{"formula": "monoclinic TlHgO2Cl", "sg": "C2/m, no. 12", "xc": "HSE06", "theoretical minimum direct energy gap [eV]": 1.45, "ρ_calc [g/cm3]": 8.48, "signed distance to the hull of all other phases (positive above) [meV/atom]": 54}
{"formula": "hexagonal boron iodide", "sg": "P6_3/m, no. 176", "experiment": "density = 3.96 g/cm³ (298 K)", "xc": "HSE06+D3", "theoretical minimum direct energy gap [eV]": 3.64, "ρ_calc [g/cm3]": 4.47}
{"formula": "Rb2PaF7", "sg": "C2/c", "xc": "HSE06", "theoretical minimum direct energy gap [eV]": 6.40}
{"formula": "hexagonal KLuCdF6", "sg": "P-6, no. 174", "xc": "r²SCAN", "theoretical minimum direct energy gap [eV]": 5.79}
{"formula": "orthorhombic CsYbI3", "sg": "Pnma, no. 62", "xc": "HSE06", "theoretical minimum direct energy gap [eV]": 3.14}
{"formula": "Mg3SbAs", "sg": "C2/c", "xc": "r²SCAN+rVV10", "theoretical minimum direct energy gap [eV]": 1.08}
{"formula": "hexagonal Cs2GeIF5", "sg": "P-6, no. 174", "xc": "r²SCANh", "theoretical minimum direct energy gap [eV]": 4.12, "ρ_calc [g/cm3]": 3.73, "signed distance to the hull of all other phases (positive above) [meV/atom]": 70}
{"formula": "rhombohedral AlVO3", "sg": "R3c, no. 161", "xc": "r²SCAN+rVV10", "theoretical minimum direct energy gap [eV]": 0.66}
{"formula": "orthorhombic Na3CdO(PO4)", "sg": "Pna2_1, no. 33", "xc": "r²SCAN", "theoretical minimum direct energy gap [eV]": 3.48}
{"formula": "tetragonal Ba2Mg2TiN4", "sg": "P4_2/mcm, no. 132", "xc": "HSE06", "theoretical minimum direct energy gap [eV]": 2.93}
{"formula": "tetragonal BaMgAsF", "sg": "P4/nmm, no. 129", "xc": "HSE06", "theoretical minimum direct energy gap [eV]": 2.20, "ρ_calc [g/cm3]": 4.56, "signed distance to the hull of all other phases (positive above) [meV/atom]": -22}
{"formula": "rhombohedral Cu5Co3O8", "sg": "R-3m, no. 166", "xc": "r²SCAN", "theoretical minimum direct energy gap [eV]": 0.21}
{"formula": "monoclinic LaNd3Fe4O12", "sg": "Pm, no. 6", "xc": "r²SCAN+U", "remark": "4f levels left out", "theoretical minimum direct energy gap [eV]": 2.70}
{"formula": "FeI3", "sg": "P63/mcm", "xc": "r²SCAN+rVV10", "theoretical minimum direct energy gap [eV]": 0.59}
{"formula": "triclinic InHf2NbO8", "sg": "P1, no. 1", "xc": "r²SCANh", "theoretical minimum direct energy gap [eV]": 4.68}
{"formula": "rhombohedral KLi2MnF6", "sg": "R-3, no. 148", "xc": "r²SCAN+U", "theoretical minimum direct energy gap [eV]": 0.64}
{"formula": "BC2N", "sg": "P3m1", "xc": "HSE06", "theoretical minimum direct energy gap [eV]": 7.38}
{"formula": "tetragonal CuZn2AlSe4", "sg": "I-42m, no. 121", "xc": "HSE06", "theoretical minimum direct energy gap [eV]": 2.19, "ρ_calc [g/cm3]": 4.95, "signed distance to the hull of all other phases (positive above) [meV/atom]": 1}
{"formula": "rhombohedral NaBiGe2O6", "sg": "R3, no. 146", "xc": "HSE06", "theoretical minimum direct energy gap [eV]": 3.37}
{"formula": "orthorhombic Cs3P11", "sg": "Pbcn, no. 60", "xc": "HSE06", "theoretical minimum direct energy gap [eV]": 2.67, "ρ_calc [g/cm3]": 2.55, "signed distance to the hull of all other phases (positive above) [meV/atom]": -22}
{"formula": "trigonal lithium fluorosilicate", "sg": "P312, no. 149", "experiment": "Li2SiF6 (hexagonal, P321): density = 2.8 g/cm³", "xc": "PBE0", "theoretical minimum direct energy gap [eV]": 11.74, "ρ_calc [g/cm3]": 2.88, "signed distance to the hull of all other phases (positive above) [meV/atom]": 23}
{"formula": "zinc-blende cuprous bromide", "experiment": "optical gap = 2.97 eV (the lowest exciton, extrapolated to 0 K)", "xc": "HSE06", "theoretical minimum direct energy gap [eV]": 2.20}
{"formula": "rhombohedral strontium dihydride", "sg": "R-3m, no. 166", "experiment": "SrH2 (distorted PbCl2 type, Pnma): density = 3.27 g/cm³", "xc": "HSEsol", "theoretical minimum direct energy gap [eV]": 3.30, "ρ_calc [g/cm3]": 3.17, "signed distance to the hull of all other phases (positive above) [meV/atom]": 85}
{"formula": "orthorhombic Cm3BO6", "sg": "Cmc2_1, no. 36", "xc": "HSE06", "theoretical minimum direct energy gap [eV]": 4.81}
{"formula": "KCu3O2", "sg": "C2/c", "xc": "HSE06", "theoretical minimum direct energy gap [eV]": 2.77}
{"formula": "tetragonal indium(II) selenide", "sg": "I-4, no. 82", "experiment": "InSe (rhombohedral, R3m): smallest direct gap = 1.35 eV", "xc": "HSE06", "theoretical minimum direct energy gap [eV]": 1.61}
{"formula": "orthorhombic SrZn2P2", "sg": "Pnma, no. 62", "experiment": "SrZn2P2 (P-3m1): smallest direct gap = 1.89 eV (powder, diffuse reflectance)", "xc": "r²SCAN", "theoretical minimum direct energy gap [eV]": 0.94}
{"formula": "trigonal Rb2CuRhCl6", "sg": "P-3m1, no. 164", "xc": "HSEsol", "theoretical minimum direct energy gap [eV]": 2.13, "ρ_calc [g/cm3]": 3.67, "signed distance to the hull of all other phases (positive above) [meV/atom]": 11}
{"formula": "tetragonal Li2CdSiSe4", "sg": "I-4, no. 82", "xc": "HSEsol", "theoretical minimum direct energy gap [eV]": 3.52, "ρ_calc [g/cm3]": 4.13, "signed distance to the hull of all other phases (positive above) [meV/atom]": 6}
{"formula": "tetragonal TiNb2Br7", "sg": "I4/mmm, no. 139", "xc": "HSE06", "theoretical minimum direct energy gap [eV]": 1.23}
{"formula": "tetragonal PdIn2S4", "sg": "I4/m, no. 87", "xc": "HSE06", "theoretical minimum direct energy gap [eV]": 2.98}
{"formula": "AsHF6", "sg": "P-1", "xc": "r²SCAN+D4", "theoretical minimum direct energy gap [eV]": 6.01}